First-principles data

## orthorhombic Ga<sub>4</sub>Al<sub>3</sub>Sb<sub>4</sub>As<sub>3</sub> (Imm2)
HSE06 hybrid DFT results
computed smallest direct gap: 1.136 eV

## orthorhombic zirconium trisulfide (ZrS<sub>3</sub>) (Cmcm), under 4.5 GPa pressure
revTPSS results
computed smallest direct gap: 0.756 eV
experimental value: ZrS3 (ZrSe3 type, P21/m) at ambient pressure: smallest direct gap = 2.57 eV (single crystal, E perpendicular to b, optical absorption)

## Ga7AlTeSe7 (P3m1), -1% uniaxial strain along [1-100]
HSE06+D3 results
computed smallest direct gap: 1.499 eV
energy relative to the unstrained cell: 0.364 meV/atom
uniaxial stress, positive in tension: -0.963 GPa

## trigonal Sr<sub>2</sub>SeI<sub>2</sub> (P-3m1)
PBEsol+D3(BJ) results
computed smallest direct gap: 3.461 eV

## monoclinic tin disulfide (SnS<sub>2</sub>) (P2<sub>1</sub>/c)
rVV10 results
computed smallest direct gap: 1.500 eV
experimental value: SnS2 (CdI2 type, P-3m1): smallest direct gap = 2.88 eV (single crystal, forbidden direct transitions, optical absorption)

## h-boron nitride (P6<sub>3</sub>/mmc), -4.5% (0001) biaxial strain
rev-vdW-DF2 results
computed smallest direct gap: 3.885 eV
experimental value: BN (hexagonal (h-BN), P63/mmc): smallest direct gap = 6.45 eV (film, doped, 300 K, photocurrent excitation spectroscopy)

## RbLiCdSe2 (I-4m2)
DD-RSH-CAM results
computed smallest direct gap: 3.052 eV

## monoclinic C<sub>10</sub>H<sub>10</sub>Cl<sub>4</sub>N<sub>2</sub>Pt (C2/m), under 1.5 GPa pressure
optB88-vdW results
computed smallest direct gap: 0.815 eV